Computed values

## hexagonal MgZnSe2 (space group P6_3mc), (10-10) surface, 3.6 Å film
PBE+D3(BJ) results
calculated band gap: 2.74 eV

## CuAu-ordered InGaP2 (space group P-4m2)
GW (G0W0 from PBE) results
calculated band gap: 1.33 eV
measured: InGaP2 (phase not stated): band gap = 1.8 eV

## monoclinic ScBN2 (space group C2/m)
BLYP results
calculated band gap: 0.00 eV

## orthorhombic SnGeN2 (space group Ima2), (010) surface, 11.5 Å film
r²SCAN+rVV10 results
calculated band gap: 0.80 eV

## monoclinic ScBiSb2Te6 (space group Pm)
HSE06 results
calculated band gap: 0.78 eV

## InSb (indium monoantimonide), (100) slab, about 12 Å thick, with As for the outermost Sb
RPBE results
calculated band gap: 0.00 eV

## trigonal GaAlN2 (space group P3m1), (11-20) surface, 4.7 Å film
HSE06@PBE results
calculated band gap: 2.82 eV

## monoclinic MgZn3S3Se (space group Pm)
TASK results
calculated band gap: 3.71 eV

## cubic Zr3TiO8 (space group P-43m)
PBEsol results
calculated band gap: 3.35 eV

## rhombohedral In2PSb (space group R3m), (11-20) surface, 4.4 Å film
PBE results
calculated band gap: 1.44 eV

## 2H-tungsten(IV) telluride, isolated sheet, 2 layers
r²SCAN results
calculated band gap: 1.13 eV
measured: WTe2 (1T', 6-layer polytype): band gap = 0.06 eV (quantum spin Hall monolayer on bilayer graphene/6H-SiC, ARPES)

## orthorhombic PbSiGeC (space group I2_12_12_1)
optB88-vdW results
calculated band gap: 0.00 eV

## diamond cubic elemental silicon (space group Fd-3m), (111) surface, 12.6 Å film, hydrogen-capped
r²SCAN results
calculated band gap: 1.19 eV
measured: bulk Si (Fd-3m): band gap = 1.17 eV (0 K)

## tetragonal BaSrS3 (space group I4_1md)
WC results
calculated band gap: 1.41 eV

## trigonal Ta2NbC3 (space group P-3m1)
r²SCAN results
calculated band gap: 0.00 eV

## costibite cobalt sulfoantimonide, (100) surface, 3.6 Å film
r²SCAN results
calculated band gap: 0.32 eV
measured: bulk CoSbS (Pbca): band gap = 0.62 eV (single crystal, 10 K, absorption edge in optical conductivity)